First-principles data

[PBE] Ga1 P1: calculated electronic band gap = 1.58 eV; vs measured: band gap = 2.2 eV (p-type)
[PET-MAD-S 1.6 (machine-learned potential)] C5 Si3 Zr2 (#160): volume = 12.8 Å³/atom
[SevenNet-l3i5+D3(BJ) (machine-learned potential)] Ag1 Cu1 I2 (#156): volume = 30.2 Å³/atom
[PET-OMat-S (machine-learned potential)] cubic KTaO₃, (001) biaxial strain, ε = -3.6%: E(ε) − E(0) = 54.75 meV per atom, ⟨σ_∥⟩ (tension positive) = -20.37 GPa
[HSE06] B1 N1 (#42), +2.4% [100] uniaxial strain, lateral dimensions fixed (remark: doubtful: it includes the strain energy of another functional's geometry): E(ε) − E(0) = 22.24 meV per atom
[PBEsol] thiospinel NiCo₂S₄, +0.8% [110] uniaxial strain: volume = 13.9 Å³/atom
[MACE-MPA-0 (machine-learned potential)] Pt3 Sn2 Zn3 (#25), +2% [100] uniaxial strain, lateral dimensions fixed: E(ε) − E(0) = 2.099 meV per atom, applied uniaxial stress (σ > 0 for tension) = 1.928 GPa
[LDA] B2 NaCl (Pm-3m): volume = 19.3 Å³/atom; vs measured: NaCl (Fm-3m): volume = 22.43 Å³/atom (298 K, diffraction)
[PBE] Hf1 O8 Ru1 Ti2 (#89) (remark: doubtful: the gap is so narrow that the bands may be crossed or inverted): calculated electronic band gap = 0.11 eV
[PET-MAD-S 1.6 (machine-learned potential)] LaYAl2O6 (I-42m), -2.4% uniaxial strain along [100]: volume = 10.3 Å³/atom
[HSE06@PBE] MgNb2O6 (P42/mnm): calculated electronic band gap = 4.06 eV; vs measured: MgNb2O6 (Pbcn): optical gap = 4.2 eV (single crystal, 15 K, optical absorption edge)
[MS2] cubic HfO2 (Fm-3m), at 3 GPa: harmonic mean of the directional hole effective masses = 0.702 mₑ
[r2SCAN] TiHfN2 (P3m1), on the lattice of TiMoN2: near-Fermi-level density of states (DOS, window half-width ≈ 0.2 eV) = 0.835 states/eV per atom, average band velocity magnitude at E_F = 2.862 10⁵ m/s
[PBE] TaIr3O8 (Cmmm), -1.5% uniaxial strain along [001] (remark: doubtful: the average over energy may be far from the value at the Fermi level itself, and can even change the other way): near-Fermi-level density of states (DOS, window half-width ≈ 0.4 eV) = 0.348 states/eV per atom
[AM05] Co2 Cu2 Ir1 Pt1 (#156): near-Fermi-level density of states (DOS, window half-width ≈ 0.4 eV) = 0.981 states/eV per atom, spin polarisation near the Fermi level = -46.60 %, highest spin magnetic moment among all atomic sites = 1.824 μ_B
[PBE] Cu1 K1 O1 (#123): volume = 19.8 Å³/atom; vs measured: Cu1 K1 O1 (I-4m2): volume = 19.82 Å³/atom (diffraction)
[r2SCAN] layered perovskite Sr₂Nb₂O₇ (#36), (100) biaxial strain, ε = -1%: first-shell Nb bond distance (max.) = 2.294 angstrom, lattice strain perpendicular to the (100) planes = 0.583 %
[HSE06] GeSc2Te4, sheet: E_vac − E_VBM = 5.50 eV
[PBEsol] Bi1 Pb2 (#191): softest optical mode frequency at q = 0 (negative if unstable) = -30.43 cm-1
[PET-OMAD-S (machine-learned potential)] B2 YZn: volume = 21.8 Å³/atom; vs measured: volume = 22.56 Å³/atom (diffraction)
[r2SCAN] C7 Ge5 (#8), (010) biaxial strain, ε = -0.75%: near-Fermi-level density of states (DOS, window half-width ≈ 0.4 eV) = 0.145 states/eV per atom, E(ε) − E(0) = 0.312 meV per atom, ⟨σ_∥⟩ (tension positive) = -0.795 GPa
[PBE+D3(BJ)] As2 B4 P1 Sb1 (#111): harmonic mean of the directional hole effective masses = 0.249 mₑ
[PBEsol] La2 Ni1 O6 Ti1 (#123), pressure: 6 GPa: magnetic moment per atom = 0.03 μ_B/atom
[LDA] Br2 Cd1, sheet: EA = 4.00 eV
[MACE-MPA-0 (machine-learned potential)] Ca1 Hf2 O6 Sr1 (#25): softest optical mode frequency at q = 0 (negative if unstable) = 65.62 cm-1
[SCAN] Bi1 Ga1 Ge2 Se5 (#156) (remark: doubtful: it includes the strain energy of another functional's geometry): formation energy per atom = -0.26 eV per atom
[PBE] IrCoCu2Al4 (Cmm2), +2.25% uniaxial strain along [010], other dimensions held: avg. NN distance r_NN = 2.545 angstrom, distance from cobalt to the closest atom in its first coordination shell = 2.556 angstrom, first-shell Co bond distance (max.) = 3.114 angstrom
[HSEsol] rutile SnO2 (P42/mnm): calculated electronic band gap = 2.64 eV; vs measured: band gap = 3.7 eV (rutile, 0 K)
[AM05] Pd1 Si3 Ti2 V2 (#6), +1% [001] uniaxial strain: near-Fermi-level density of states (DOS, window half-width ≈ 0.2 eV) = 0.731 states/eV per atom
[r2SCAN] Al1 Ga1 In2 O6 (#187): calculated smallest direct gap = 2.811 eV
[LDA] SrPtZn (Ima2), -1.6% biaxial strain in the (001) plane: near-Fermi-level density of states (DOS, window half-width ≈ 0.2 eV) = 0.440 states/eV per atom
[PBEsol] PtNi3SiGe3 (Pm), +1.6% biaxial strain in the (001) plane: volume = 13.8 Å³/atom